r2SCAN+D3(BJ)-ATM gives trigonal magnesium orthogermanate in P-3m1 (remark: doubtful: it includes the strain energy of another functional's geometry) a formation energy of -2.53 eV per atom. PBEsol predicts that tetragonal AuRhTi4 in P4/mmm has a lowest ω_opt(Γ) (< 0 if imaginary) of 76.01 cm⁻¹. revPBE0 predicts that scheelite yttrium niobate has a calculated band-gap energy of 6.25 eV. Measurements on YNbO4 (C2/c) find a band gap of 4.4 eV (transmittance). HSE06 gives AuPt2 in P-3m1 (on the lattice of IrPt2) a calculated band-gap energy of 0.00 eV. PBEsol predicts that tetragonal Mg2SrSb2 in I4/mmm (in the unit cell of SrMg2Bi2) has a calculated Eg (direct) of 0.808 eV. r2SCAN gives tetragonal silver(I) bromide in P4_2/mnm a formation energy of -0.50 eV per atom. In experiments on AgBr (Fm-3m), the formation enthalpy is -100.37 kJ/mol, or -0.52013 eV/atom (298 K). LDA predicts that AgBC4N4 in P-43m has a calculated band-gap energy of 4.25 eV. PBEsol gives InAl5N4P2 in R3 a volume per atom of 15.0 Å3/atom. HSE06 gives InAl2Sn in Fm-3m (on the lattice of InGa2Sn) (remark: doubtful) a D(E) averaged from about 0.2 eV below to about 0.2 eV above EF of 0.486 states/eV per atom and a Fermi velocity averaged over the Fermi surface of 10.53 10⁵ m/s. HSE06+D3 gives triclinic AuAgN4Te2 in P-1 (+1.5% strain applied along the [010] axis) a volume per atom of 28.2 Å3/atom. PBEsol predicts that zinc-blende CdTe in F-43m has a volume per atom of 34.2 Å3/atom. Experimentally, it has a volume of 34.01 Å³/atom (diffraction). evGW0@r2SCAN gives rhombohedral RhKSe2 in R-3m a calculated band-gap energy of 1.53 eV. PBEsol gives tetragonal AlGa2InP4 in P-42m (-0.5% (001) biaxial strain) (remark: without LO-TO splitting) a highest Γ-point phonon frequency of 425 cm⁻¹. HSE06 predicts that orthorhombic Ag3MnCa2Ge4 in C222 has a D(E) averaged from about 0.4 eV below to about 0.4 eV above EF of 0.247 states/eV per atom, a spin polarisation in the vicinity of the Fermi level of -2.72 %, a max. atomic spin moment ms of 4.347 μ_B and a ΔE_mix vs. I4/mmm CaAg2Ge2 and I4/mmm CaMn2Ge2 of -13.98 meV per atom. r2SCAN predicts that FrCsPb2F6 in Fm-3m (-2.4% biaxial strain in the (111) plane) has a calculated Eg (direct) of 3.033 eV. MACE-MPA-0 (machine-learned potential) predicts that trigonal LuY2AlO6 in P3m1 has a formation energy of -3.34 eV per atom. r2SCAN predicts that InAl3O6 in R-3 has a hole conductivity effective mass (directional harmonic mean) of 1.960 m₀. MACE-MPA-0 (machine-learned potential) gives brownmillerite In2Sr2O5 in Ima2 (+2.4% (100) biaxial strain) an elastic strain energy of 8.107 meV per atom and an average in-plane stress (tensile positive) of 3.266 GPa. HSE06 predicts that orthorhombic Zn3AgRh2 in Cmmm (remark: without LO-TO splitting) has a highest Γ-point phonon frequency of 225 cm⁻¹. MACE-MPA-0 (machine-learned potential) predicts that orthorhombic AlGaTaTi in Pmmm has a lowest ω_opt(Γ) (< 0 if imaginary) of 112.3 cm⁻¹. r2SCAN+D3(BJ) predicts that rhombohedral SnAl2CaO6 in R3 has an ε(0) of 11.7. r2SCAN+rVV10+SOC predicts that rhombohedral InSc3S6 in R3 has an electron effective mass m* of 0.75 m₀. r2SCAN+rVV10+SOC predicts that TaAl in P21/m has a calculated band-gap energy of 0.00 eV. Experimentally, TaAl (phase not stated) has a band gap of 0 eV (metallic, no gap). HSE06 predicts that trigonal TiSn2O4 in P-3m1 has a formation energy of -1.73 eV per atom.